Simulation summary

Cu2ZnSnS4 (No. 82) was studied in r2SCAN, where its volume equals 20 Å^3/atom. Measurements on it find a volume of 20.02 Å³/atom (293 K, diffraction).